Computed values

WNb2Al9 (Fmmm, orthorhombic) was studied in DFT-HSE06, where its volume equals 15.4 A^3/atom.

CaMg2Pt2 (I4/mmm, tetragonal) was studied in vdW-DF2, where its volume equals 22.1 A^3/atom.

Hf2ZrTi3N6 (C2/m, monoclinic) (P = 9 GPa) was studied in DFT-PBEsol, where its volume equals 10.1 A^3/atom.

Within DFT-r2SCAN, YPt2Al3 (P6/mmm, hexagonal) is found to have a volume of 17.4 A^3/atom.

Within PET-OMAD-S (machine-learned potential), SrTiN2 (P4/nmm, tetragonal) is found to have a volume of 14.2 A^3/atom.

Within PET-OMat-S+D3(BJ) (machine-learned potential), PbCd4Se5 (Imm2, orthorhombic) is found to have a volume of 30.7 A^3/atom.

Within OFR2, Ca10MgCd (I4/mmm, tetragonal) is found to have a volume of 37.0 A^3/atom.

Within DFT (LDA), CS14 (R-3m, rhombohedral) (P = 3 GPa) is found to have a volume of 19.9 A^3/atom. Experiment gives CS14 (R-3m) at ambient pressure a volume of 25.30 Å³/atom (diffraction).

Within rev-vdW-DF2, Y2HfO3 (I4/mmm, tetragonal) is found to have a volume of 13.1 A^3/atom.

hexagonal diamond Si was studied in DFT-PBEsol, where its volume equals 20.1 A^3/atom. Experimentally, Si (Fd-3m) has a volume of 20.02 Å³/atom (300 K, diffraction).

MgPb3SnS5 (R3m, rhombohedral) (under uniaxial strain of -1.2% in the [0001] direction) was studied in PET-OMAD-S (machine-learned potential), where its volume equals 23.5 A^3/atom.

Al3As2Sb (P3m1) (-1% biaxial strain in the (0001) plane) was studied in DFT-PBEsol, where its volume equals 24.6 A^3/atom.

Within DFT-r2SCAN, K2RbPS4 (I-42m) is found to have a volume of 31.3 A^3/atom.

Within DFT-HSE06, YInSc2Te2 (P4mm, tetragonal) ((001)-plane biaxial strain: +1.6%) is found to have a volume of 27.0 A^3/atom.

Within DFT (LDA), Sc2AsSe (Pmmn, orthorhombic) is found to have a volume of 19.1 A^3/atom.

HfCoPt2 (P4/mmm) was studied in DFT-PBEsol (remark: doubtful: it relaxed to a cell whose proportions differ from the given one's by over 8%), where its volume equals 14.7 A^3/atom.